Calculated properties

cubic NbCoPb [F-43m], tungsten on the niobium site, sublattice concentration 1/8 by DFT (PBEsol) -> a-axis length 5.970 Å, avg. dopant–NN distance (4 neighbors) 2.537 Å, ΔV_atom/V_atom -0.368 %
triclinic NbWMo2S8 [P1], phosphorus on the sulfur site (site 6 of 8), sublattice concentration 1/16 by r2SCAN meta-GGA (remark: doubtful: it includes the strain energy of another functional's geometry) -> substitutional energy 2.0 eV
wurtzite indium(III) arsenide by DFT-LDA (remark: doubtful: it includes the strain energy of another functional's geometry) -> ΔH_f -0.2 eV atom⁻¹; vs expt.: InAs (F-43m): formation enthalpy -59.99 kJ/mol (298 K, tin solution calorimetry)
hexagonal NbWS2Se2 [P-6m2], antimony on the niobium site, sublattice concentration 1/4 by PBE+D3(BJ) -> a-axis length 3.240 Å, cell length c 12.99 Å, avg. dopant–NN distance (6 neighbors) 2.823 Å, ΔV_atom/V_atom 3.074 %
CoNiSi2, thin film exposing the (010) face, thickness t ≈ 12 Å (ordered-cell indices), Ru substitution at the outermost Co sites by DFT (PBE) -> vacuum work function 4.3 eV
In2AlP2Sb [Imm2], neutral P vacancy (next to 2 Al and 2 In), 30-atom cell, from the pure elements by r2SCAN meta-GGA -> defect formation enthalpy ΔH_f 3.4 eV
rhombohedral NbSiC2 [R3m], aluminum on the silicon site, sublattice concentration 1/7 by DFT (PBEsol) -> a-axis length 3.212 Å, cell length c 16.48 Å, avg. dopant–NN distance (4 neighbors) 2.051 Å, ΔV_atom/V_atom 1.022 %
orthorhombic calcium diiodide [Pnnm], neutral native calcium interstitial, 24-atom supercell, Ca-rich conditions by r2SCAN+rVV10 (remark: doubtful: it includes the strain energy of another functional's geometry) -> defect formation enthalpy ΔH_f 1.3 eV